[rSCAN] ordered Hf0.5Ti0.5N in P-6m2, under +2.25% shear between [11-20] and [1-100] (remark: doubtful): mean Fermi velocity = 4.236 10⁵ m/s
[revPBE] MnTe in P63/mmc, at p = 6 GPa: mean Fermi velocity = 2.714 10⁵ m/s, largest spin moment on one atom = 3.055 μB [lab value: MnTe (P63/mmc) at ambient pressure: ordered moment 4.35 μB (single crystal, for Mn, single-crystal neutron diffraction at 90 K)]
[DFT (PBE)] Gd2SeS in R-3m: mean Fermi velocity = 2.996 10⁵ m/s, largest spin moment on one atom = 6.865 μB
[DFT (PBEsol)] L12 GaFe3, under uniaxial strain of -1.5% in the [001] direction: mean Fermi velocity = 2.786 10⁵ m/s, largest spin moment on one atom = 2.388 μB, energy relative to the unstrained cell = 0.441 meV/atom, uniaxial stress, positive in tension = -0.706 GPa [lab value: unstrained GaFe3 (Fm-3m): ordered moment 1.7 μB (for Fe)]
[r2SCAN meta-GGA] ordered Zr0.5Ti0.5N in P-6m2 (remark: doubtful): mean Fermi velocity = 4.148 10⁵ m/s
[DFT (PBE)] AgMo in Cmmm, under uniaxial strain of +2% in the [001] direction (remark: doubtful): mean Fermi velocity = 4.944 10⁵ m/s
[DFT (PBEsol)] TiKPCl in R3m: mean Fermi velocity = 1.003 10⁵ m/s, largest spin moment on one atom = 0.756 μB
[optB88-vdW] Ge2C in I4/mmm: mean Fermi velocity = 8.336 10⁵ m/s
[LAK] InCuAgPd in P3m1 (remark: doubtful): mean Fermi velocity = 8.160 10⁵ m/s
[DFT (PBEsol)] Bi2GaTl in P4/mmm, under uniaxial strain of +0.8% in the [100] direction (remark: doubtful): mean Fermi velocity = 6.328 10⁵ m/s
[r2SCAN meta-GGA] NiPt2Fe in P4/mmm (remark: doubtful): mean Fermi velocity = 4.433 10⁵ m/s
[DFT (PBEsol)] ZnMnTe2 in P-4m2 (remark: not the ground state): mean Fermi velocity = 2.603 10⁵ m/s, largest spin moment on one atom = 4.058 μB
[DFT (PBE)] TiCu in Cmcm, cell parameters taken from CuZr (remark: doubtful): mean Fermi velocity = 1.652 10⁵ m/s
[DFT (PBEsol)] SnGe in P2/c (remark: doubtful): mean Fermi velocity = 10.08 10⁵ m/s
[TPSS] Pd2Lu in I4/mmm (remark: doubtful): mean Fermi velocity = 3.964 10⁵ m/s
[SCAN] ordered In0.5Ga0.5S in P4/mmm (remark: doubtful): mean Fermi velocity = 8.424 10⁵ m/s
[DFT (PBEsol)] Sn3Ga in Fm-3m, at p = 1.5 GPa (remark: doubtful): mean Fermi velocity = 11.17 10⁵ m/s
[optB88-vdW] PtCoOSe in R3m, +0.75% uniaxial strain along [1-100]: mean Fermi velocity = 3.223 10⁵ m/s, energy relative to the unstrained cell = 0.216 meV/atom, uniaxial stress, positive in tension = 0.828 GPa
[DFT-LDA] InAgOTe in P3m1, cell parameters taken from AgInOSe (remark: doubtful): mean Fermi velocity = 4.576 10⁵ m/s
[DFT-LDA] Ga2NSb in P3m1: mean Fermi velocity = 4.900 10⁵ m/s
[WC] ordered InAs0.5Sb0.5 in Pmm2 (remark: doubtful): mean Fermi velocity = 10.07 10⁵ m/s
[DFT (PBE)] MgGePBi in R3m, at p = 4 GPa: mean Fermi velocity = 8.658 10⁵ m/s
[DFT (PBEsol)] HgInLi2 in Fm-3m, at p = 2 GPa (remark: doubtful): mean Fermi velocity = 12.97 10⁵ m/s
[DFT (PBE)] ZrGe in Cmcm (remark: doubtful): mean Fermi velocity = 3.935 10⁵ m/s
[DFT (PBEsol)] BaGe in Cmcm (remark: doubtful): mean Fermi velocity = 3.530 10⁵ m/s
[r2SCAN meta-GGA] full-Heusler InFeCo2: mean Fermi velocity = 3.755 10⁵ m/s, largest spin moment on one atom = 3.037 μB
[r2SCAN meta-GGA] CuNi in Cmmm: mean Fermi velocity = 3.731 10⁵ m/s
[DFT (PBE)] beta1-Ni3Si, (111) biaxial strain, ε = +2.4%: mean Fermi velocity = 1.657 10⁵ m/s, energy relative to the unstrained cell = 17.24 meV/atom, mean in-plane stress, positive in tension = 9.533 GPa
[vdW-DF-cx] ZnAl in Pmma (remark: doubtful): mean Fermi velocity = 12.61 10⁵ m/s
[DFT (PBEsol)] NiPtCoMn in Pmmm, ε_biax = -2.25% in the (100) plane, all other strains zero: mean Fermi velocity = 2.709 10⁵ m/s, spin polarisation near the Fermi level = 37.59 %, largest spin moment on one atom = 2.659 μB, mean in-plane stress, positive in tension = -13.59 GPa
[DFT (PBEsol)] L12 Pt3Ti in Pm-3m: mean Fermi velocity = 2.658 10⁵ m/s, shear modulus (Hill average) = 125.8 GPa, Young's modulus (Hill average) = 326.3 GPa, elastic constant C11 = 388.1 GPa, elastic constant C12 = 207.5 GPa, elastic constant C44 = 157.1 GPa
[MS2] L12 ZnPt3 in Pm-3m (remark: doubtful): mean Fermi velocity = 4.405 10⁵ m/s